{"formula": "ordered Ga0.75Al0.25N", "sg": "P3m1, trigonal", "case": "+0.8% uniaxial strain along [0001]", "xc": "PBEsol", "strain averaged over the two transverse directions [%]": -0.151}
{"formula": "TiB", "sg": "Pnma", "xc": "revTPSS", "N(E) within ~0.2 eV of E_F [states/eV per atom]": 0.478}
{"formula": "WSTe", "case": "sheet", "xc": "PBE0@PBE", "remark": "doubtful", "electron affinity χ [eV]": 2.49}
{"formula": "InP", "sg": "P-6m2", "xc": "WC", "calculated band-gap energy [eV]": 0.00, "observed": "InP (sphalerite, F-43m): band gap = 1.3 eV"}
{"formula": "Li2SrSiO4", "sg": "P3_121, trigonal", "case": "+2.25% shear strain between [11-20] and [1-100]", "xc": "PBEsol", "average nearest-neighbour interatomic distance [Å]": 1.832, "minimum distance from O to its nearest neighbors [Å]": 1.647, "distance from oxygen to the furthest atom in its first coordination sphere [Å]": 1.657}
{"formula": "SbNbH8", "sg": "Cmmm", "xc": "PBE+D3(BJ)", "N(E) within ~0.2 eV of E_F [states/eV per atom]": 0.289}
{"formula": "CaZn2PSb", "sg": "P3m1, trigonal", "xc": "PBE", "volume per atom [Å^3/atom]": 22.9}
{"formula": "39R-SiC", "sg": "R3m", "xc": "PBEsol", "formation energy from the elements [eV/atom]": -0.27, "observed": "SiC (cubic, beta, F-43m): formation enthalpy = -65.3 kJ/mol (298.15 K)"}
{"formula": "SnSi5", "sg": "P2_1/m, monoclinic", "case": "+2% biaxial strain in the (001) plane", "xc": "PET-MAD-S 1.6 (machine-learned potential)", "volume per atom [Å^3/atom]": 23.0}
{"formula": "MgZnO2", "sg": "P3m1", "xc": "PBE", "isotropic shear modulus μ (Hill approximation) [GPa]": 44.97, "E_VRH [GPa]": 120.2, "elastic stiffness c11 [GPa]": 190.7, "elastic stiffness c12 [GPa]": 100.4, "elastic stiffness c13 [GPa]": 87.81}
{"formula": "TiRu3O8", "sg": "Immm, orthorhombic", "case": "-0.8% biaxial strain in the (001) plane", "xc": "r²SCAN", "volume per atom [Å^3/atom]": 10.4}
{"formula": "Ni3Sn", "sg": "Fm-3m", "xc": "PW91", "volume per atom [Å^3/atom]": 13.1, "observed": "volume = 13.37 Å³/atom (diffraction)"}
{"formula": "InGaAl2N4", "sg": "P-6m2", "case": "at 8 GPa", "xc": "PBEsol", "calculated band-gap energy [eV]": 1.50}
{"formula": "orthorhombic SrSnO3", "sg": "Pnma, orthorhombic", "case": "at 2.5 GPa", "xc": "HSE06@PBE", "calculated band-gap energy [eV]": 3.61, "observed": "SrSnO3 (Pnma): optical gap = 3.88 eV (298 K, direct allowed transition, undoped, UV-visible absorption)"}
{"formula": "AgCu3O2", "sg": "Cmce, orthorhombic", "case": "-2% biaxial strain in the (001) plane", "xc": "r²SCAN", "a [Å]": 5.667, "b-axis length [Å]": 6.705, "c-axis length [Å]": 8.926, "calculated density [g/cm^3]": 6.473, "average nearest-neighbour interatomic distance [Å]": 1.882, "minimum distance from O to its nearest neighbors [Å]": 1.821}
{"formula": "ordered Sn0.625Si0.375", "sg": "P-43m, cubic", "xc": "LDA", "bulk modulus B [GPa]": 60}